DFT-r2SCAN run on MgAuScO3 (R3m, No. 160) finished: density = 6.64 g/cm³, energy above competing phases = 36 meV/atom, cohesive energy = 5.52 eV/atom
r2SCAN+rVV10 run on BeGaAsTe (P2221, No. 17) finished: energy of formation = -0.42 eV per atom
DFT-r2SCAN run on lithium borocarbide (LiBC) (P63/mmc, No. 194) finished: density = 2.17 g/cm³, cohesive energy = 5.58 eV/atom
DFT-PBEsol run on Pd3Te2 (R32, No. 155) finished: net moment = 0.00 μB per atom
DD-RSH-CAM run on Be2PN3 (Cmc21, No. 36) finished: calculated band gap = 7.32 eV
DFT-HSE06 run on PbBiCu3O4 (P2/c, No. 13) finished: energy of formation = -0.74 eV per atom
DFT-r2SCAN run on LiSr2ReO6 (I4/m) finished: volume = 12.2 Å³ per atom
DFT-HSE06 run on LiBaZnInF6 (F-43m, No. 216) finished: calculated least direct gap = 5.04 eV
DFT-r2SCAN run on Ca(OH)2 (P-3m1) finished: shear modulus = 23 GPa, Young's modulus = 57 GPa [measured: shear modulus = 20.9 GPa (single crystal, Brillouin scattering), Young's modulus = 51.4 GPa (single crystal, Brillouin scattering)]
DFT-r2SCAN run on stannous telluride (SnTe) (Pnma, No. 62), (1 0 1) facet finished: ionization potential = 4.51 eV
r2SCAN+U run on CuMg4O5 (C2/m, No. 12) finished: volume = 9.3 Å³ per atom
r2SCAN+rVV10 run on Ba2La2Bi3 (R-3m) (remark: the magnetic order is undecided) finished: net moment = 0.14 μB per atom